{"compound": "cubic Cs2SnI6", "space_group": "No. 225", "method": "r2SCANh", "average volume per atom [A^3/atom]": 45.9, "measured": "volume = 43.67 Å³/atom (293 K, diffraction)"}
{"compound": "monoclinic LiAlSi2O6", "space_group": "No. 15", "method": "GGA-PBEsol", "average volume per atom [A^3/atom]": 9.8, "measured": "volume = 9.73 Å³/atom (293 K, diffraction)"}
{"compound": "orthorhombic HoAu3", "space_group": "No. 59", "method": "r2SCAN0", "average volume per atom [A^3/atom]": 19.4, "measured": "volume = 19.13 Å³/atom (diffraction)"}
{"compound": "srebrodolskite (Ca2Fe2O5)", "method": "r²SCAN", "average volume per atom [A^3/atom]": 12.3, "measured": "volume = 12.46 Å³/atom (diffraction)"}
{"compound": "monoclinic HfB2O5", "space_group": "No. 14", "method": "BEEF-vdW", "average volume per atom [A^3/atom]": 8.7}
{"compound": "orthorhombic Bi6Cu3S10I", "space_group": "No. 62", "method": "r2SCAN+D4", "average volume per atom [A^3/atom]": 23.8, "measured": "volume = 23.98 Å³/atom (296 K, diffraction)"}
{"compound": "C15 CaAl2", "method": "HSE06+D3", "average volume per atom [A^3/atom]": 20.3, "measured": "volume = 21.49 Å³/atom (diffraction)"}
{"compound": "tetragonal Mn7SiO12", "space_group": "No. 142", "method": "PBE0", "average volume per atom [A^3/atom]": 10.4, "measured": "volume = 10.19 Å³/atom (diffraction)"}
{"compound": "FeAl2O4 spinel", "method": "BEEF-vdW", "average volume per atom [A^3/atom]": 10.0, "measured": "volume = 9.69 Å³/atom (diffraction)"}
{"compound": "orthorhombic Mn3B4", "space_group": "No. 71", "method": "GGA-PBE", "average volume per atom [A^3/atom]": 8.0, "measured": "volume = 8.24 Å³/atom (diffraction)"}
{"compound": "rhombohedral NaYbS2", "space_group": "No. 166", "method": "r2SCAN+rVV10", "average volume per atom [A^3/atom]": 21.6, "measured": "volume = 21.68 Å³/atom (293 K, diffraction)"}
{"compound": "hexagonal Cs2W3O9(TeO3)", "space_group": "No. 173", "method": "revPBE+D3", "average volume per atom [A^3/atom]": 16.6, "measured": "volume = 16.03 Å³/atom (296 K, diffraction)"}
{"compound": "monoclinic NiPS3", "space_group": "No. 12", "method": "GGA-PBE", "average volume per atom [A^3/atom]": 21.6}
{"compound": "zircon-type ZrSiO4", "method": "HSE", "average volume per atom [A^3/atom]": 10.9, "measured": "volume = 10.90 Å³/atom (diffraction)"}
{"compound": "chalcopyrite AgAlSe2", "space_group": "I-42d", "method": "BLYP", "average volume per atom [A^3/atom]": 26.7, "measured": "volume = 23.83 Å³/atom (diffraction)"}
{"compound": "orthorhombic Mg2Cu", "space_group": "No. 70", "method": "vdW-DF-cx", "average volume per atom [A^3/atom]": 17.9, "measured": "volume = 18.22 Å³/atom (diffraction)"}
{"compound": "Ag2MoO4", "space_group": "Fd-3m", "method": "PBE+D3", "remark": "D3 may have made this false", "average volume per atom [A^3/atom]": 14.4, "measured": "volume = 14.45 Å³/atom (298 K, diffraction)"}
{"compound": "C15 LaPt2", "method": "rVV10", "average volume per atom [A^3/atom]": 20.9, "measured": "volume = 19.58 Å³/atom (diffraction)"}
{"compound": "orthorhombic Th2S3", "space_group": "No. 62", "method": "GGA-PBEsol", "average volume per atom [A^3/atom]": 22.4, "measured": "volume = 23.61 Å³/atom (diffraction)"}
{"compound": "demicheleite-(Br) (BiSBr)", "space_group": "No. 62", "method": "SCAN", "average volume per atom [A^3/atom]": 28.3, "measured": "volume = 26.00 Å³/atom (diffraction)"}
{"compound": "perovskite KZnF3", "space_group": "No. 221", "method": "HSE06+D3", "average volume per atom [A^3/atom]": 13.2, "measured": "volume = 13.29 Å³/atom (diffraction)"}
{"compound": "orthorhombic GdScS3", "space_group": "No. 62", "method": "BLYP", "average volume per atom [A^3/atom]": 22.8, "measured": "volume = 21.24 Å³/atom (diffraction)"}
{"compound": "chalcopyrite CuInS2", "space_group": "I-42d", "method": "DFT-LDA", "average volume per atom [A^3/atom]": 20.1, "measured": "volume = 21.04 Å³/atom (diffraction)"}
{"compound": "monoclinic Tl2Hg3Se4", "space_group": "No. 15", "method": "r2SCAN-L", "average volume per atom [A^3/atom]": 29.8, "measured": "volume = 27.26 Å³/atom (293 K, diffraction)"}